First-principles data

Ba2InO3Cl (space group P4/nmm), (100) surface, 8.4 Å film
functional: HSE06
CBM depth below vacuum: 2.7 eV

tetragonal KNbO3
functional: WC
atomic volume: 13 A^3/atom
experiment: volume = 12.98 Å³/atom (diffraction)

orthorhombic Ca4Pd3Ag (space group Pmm2)
functional: SOGGA
density of states within about 0.4 eV of the Fermi energy: 0.375 states/eV per atom

monoclinic La2AlGaO6 (space group P2_1/c)
functional: PBEsol
mean nearest-neighbour (NN) distance of gallium for a coordination number of 6: 1.972 Å
mean nearest-neighbour (NN) distance of aluminum for a coordination number of 6: 1.902 Å